Computed values

PBE predicts that cubic PbCl4 [I-43m] has a volume per atom of 54 Å³/atom. In experiments on PbCl4 (C2/c), the volume is 30.40 Å³/atom (150 K, diffraction).

r2SCAN+rVV10 predicts that KCaI3 [Cmcm] has a volume per atom of 39 Å³/atom.

PBE gives rhombohedral MgTi2B2O2 [R-3m] a B0 of 206 GPa.

r2SCAN+rVV10 gives trigonal Tl2Sr2SnS4 [P-3m1] a ΔHf of -1.3 eV atom⁻¹.

PBEsol predicts that Ta3C2N [R-3m] has an average linear CTE at 300 K from full quasi-harmonic PBEsol calculations of 5.2 ×10⁻⁶ K⁻¹ and a degree of compensation of positive thermal expansion by NTE modes at T = 300 K, calculated with PBEsol of 0.0 %.

r2SCAN gives rhombohedral MgAl2GeO6 [R3] a ΔHf of -2.8 eV atom⁻¹.

r2SCAN predicts that TiMnCo3Sn2 [R-3m] has a magnetization M of 0.6 μB/atom.

r2SCAN+rVV10 gives cubic Zr3Ni3Sb4 [I-43d] a volume per atom of 19 Å³/atom. In the lab, it shows a volume of 18.60 Å³/atom (295 K, diffraction).